| formula | space group | case | observed | functional | remark | result |
|---|---|---|---|---|---|---|
| Mg4Nb2O9 | P-3c1 | - | a = 5.171 Å (Nb2Mn4O9 type) | revPBE | - | length of lattice vector a 5.243 angstrom; length of lattice vector c 14.257 angstrom |
| NaCl-type AgF | - | - | a = 4.92 Å (cF8) | AM05 | - | length of lattice vector a 4.924 angstrom |
| Hg<sub>2</sub>SO<sub>4</sub> | P2/c | - | volume = 16.59 Å³/atom (295 K, diffraction) | revPBE+D3 | - | V/N 17.5 Å³ per atom |
| tetragonal SnO | - | - | formation enthalpy = -286 kJ/mol (tetragonal) | MACE-MPA-0 (a learned potential that was trained on PBE), at its own relaxed structure and not DFT's | - | formation energy per atom -1.24 eV per atom |
| hexagonal close-packed Mg | - | - | a = 3.209, c = 5.211 Å (hcp, 298 K) | r2SCAN | - | length of lattice vector a 3.180 angstrom; length of lattice vector c 5.156 angstrom |
| Hg3AsS4Cl | P63mc | - | a = 7.451, c = 9.003 Å (hexagonal) | B3LYP | it relaxed far from the starting structure | length of lattice vector a 7.631 angstrom; length of lattice vector c 10.701 angstrom |
| Co<sub>2</sub>Al<sub>5</sub> | P6<sub>3</sub>/mmc | - | - | BLYP | - | magnetization M 0.00 Bohr magnetons per atom |
| UO2 | Fm-3m | - | shear modulus = 83 GPa (293 K), Young's modulus = 192.9 GPa (ceramic, 298 K, sample density 10.37 g/cm3), Poisson's ratio = 0.3, C11 = 396 GPa (298 K, ultrasonic pulse), C12 = 121 GPa (cubic, single crystal, 298 K) | vdW-DF-cx | - | orientation-averaged shear modulus G 96.1 GPa; effective isotropic Young modulus Y 251 GPa; aggregate Poisson's ratio 0.308; elastic constant C<sub>11</sub> 392 GPa; elastic constant C<sub>12</sub> 131 GPa; elastic constant C<sub>13</sub> 131 GPa |
| Pb3Bi(PO4)3 | Cc | - | - | HSE06 | - | computed E<sub>g</sub>^dir 5.14 eV |
| o-LiBH<sub>4</sub> | - | - | - | optB86b-vdW | - | V/N 8.4 Å³ per atom |
| tetragonal SrMoO<sub>4</sub> | - | - | formation enthalpy = -1544 kJ/mol | vdW-DF-cx | - | formation energy per atom -2.66 eV per atom |
| Ba<sub>2</sub>GdNbO<sub>6</sub> | I4/m | - | - | PBEsol | - | formation energy per atom -3.15 eV per atom |
| Tl2Hg3Te4 | C2/c | - | optical gap = 0.9 eV (at an unstated temperature) | BEEF-vdW | - | computed E<sub>g</sub>^dir 0.90 eV |
| Fe7C3 | Pnma | - | - | HSE06+D3 | in its own antiferromagnetic order | magnetization M 0.00 Bohr magnetons per atom |
| SrB4O7 | Pmn21 | - | a = 10.706, b = 4.431, c = 4.237 Å (diffraction, on the paper's own axes) | PBE | - | length of lattice vector a 10.826 angstrom; lattice parameter b 4.471 angstrom; length of lattice vector c 4.279 angstrom |
| In6S7 | P21/m | on the r2SCAN structure | band gap = 0.64 eV (single crystal, electrical conductivity and Hall coefficient against temperature) | B3LYP | - | computed band gap 1.24 eV |
| A15 Mo3Si | Pm-3n | - | Young's modulus = 294.2 GPa (293 K) | r2SCAN | - | effective isotropic Young modulus Y 358 GPa; aggregate Poisson's ratio 0.275 |
| KCN | Pmmn | - | a = 4.2 Å (neutron diffraction, on the paper's own axes) | AM05 | - | length of lattice vector a 4.239 angstrom; lattice parameter b 6.217 angstrom; length of lattice vector c 5.318 angstrom |
| calciotantite (CaTa<sub>4</sub>O<sub>11</sub>) | - | - | volume = 12.81 Å³/atom (diffraction) | HSE06 | - | V/N 12.8 Å³ per atom |
| B<sub>6</sub>P | R-3m | - | - | r2SCAN | - | cohesive energy per atom 6.09 eV per atom |
| corundum-type V2O3 | R-3c | - | formation enthalpy = -1210 kJ/mol, or -2.508 eV/atom (298 K) | PET-OMATPES (a learned potential that was trained on r²SCAN), at its own relaxed structure and not DFT's | - | formation energy per atom -2.60 eV per atom |
| Ba<sub>2</sub>ZnV<sub>2</sub>O<sub>8</sub> | P2<sub>1</sub>/c | - | - | HSE06+D3 | - | formation energy per atom -2.71 eV per atom |
| Heusler Pd<sub>2</sub>TiSn | Fm-3m | - | a = 6.335 Å (cubic MnCu2Al-type full Heusler, 300 K, powder XRD) | vdW-DF3-opt2 | - | length of lattice vector a 6.418 angstrom |
| K2Si2O5 | Cc | - | - | BEEF-vdW | - | computed band gap 4.38 eV |